Simulation summary

At the Hartree-Fock level, LiAgAl2Sn2Se8 (space group Imm2, No. 44) shows a median photon energy hν for optical transitions of 11.57 eV.
According to hybrid DFT (HSE06), PtPdV6Si2Ge2 (space group Pm, No. 6) (remark: doubtful: it includes the strain energy of another functional's geometry) has an E_mix (ref. PtPdV6Si4 and PtPdV6Ge4, both Pm) of 3.241 meV/atom.
According to HSE12s, a (001) film of Nb2Co7 (about 12 Å thick) has a computed band-gap energy of 0.00 eV.
At the DFT-PBEsol level, the (100) surface of Th2NBiO (space group I-4m2) (6.1 Å film) shows a workfunction of 2.63 eV.
At the DFT (r2SCAN) level, the (001) surface of VNi3 (space group Pmmn) (8.7 Å film) shows an average nearest-neighbor distance ⟨d_NN⟩ of 2.409 Å, a film thickness t from the outermost nuclear positions of 7.112 Å and a shortest nearest-neighbor distance of 2.365 Å.
According to r2SCAN-L, a neutral Sc vacancy in ScAgGa (space group P-6m2) (36-atom cell) has a density of states N(E) averaged over approximately E_F ± 0.4 eV of 0.579 states/eV per atom.
According to hybrid DFT (HSE06), Sr3Co2O4Cl2(101) (space group I4/mmm, No. 139) (3.8 Å thick film) has a net magnetic moment μ of 0.55 μB/atom.
According to SCAN+rVV10, Sb2SeTe2 (space group C2/m, No. 12) (remark: doubtful: the gap is so narrow that the bands may be crossed or inverted) has a computed band-gap energy of 0.11 eV. In experiments on Sb2SeTe2 (R-3m), the band gap is 0.34 eV (296 K, optical transmission).
At the hybrid DFT (HSE06) level, the (11-20) surface of Na2TiTeO6 (space group R-3) (8.1 Å film) shows an average nearest-neighbor distance ⟨d_NN⟩ of 1.929 Å, a film thickness t from the outermost nuclear positions of 7.681 Å and a shortest nearest-neighbor distance of 1.668 Å.
At the AM05 level, neutral interstitial oxygen in In2Al3P2Sb3 (space group Cm, No. 8) (30-atom host supercell, chemical potentials taken from the elemental phases) (remark: doubtful: it includes the strain energy of another functional's geometry) shows a ΔE_f of -2.91 eV.
According to rVV10, Sn2HfSiO6 (space group R3, No. 146) has a ΔH_f of -2.40 eV/atom.
According to DFT-PBEsol, a silicon substitutional on antimony in ScNi2Sb (space group Fm-3m, No. 225) (1 of 8 replaced) has a ΔE_sub of -0.53 eV.
According to DFT (r2SCAN), VFe2Pd6(001) (space group Fmmm, No. 69) (11.5 Å thick film) (remark: doubtful) has a net magnetic moment μ of 0.65 μB/atom.
According to optB88-vdW, a (110) film of Ca2PdAu (about 10 Å thick, with Ba for the outermost Ca) has a density of states N(E) averaged over approximately E_F ± 0.2 eV of 0.625 states/eV per atom.
According to PBEsol+DMFT, a phosphorus substitutional on sulfur (next to 1 Cr and 2 Sb) in Sb2CrS6 (space group P-1, No. 2) (1 of 24 replaced) has a maximum PM-phase persistent d-shell moment of 2.952 Bohr magnetons and a largest instantaneous d-shell magnetic moment of 3.220 Bohr magnetons.
At the DFT (r2SCAN) level, a germanium substitutional on aluminum (next to 1 N) in In6Al2N5P3 (space group P1, No. 1) (1 of 4 replaced) shows a ΔE_sub of 2.14 eV.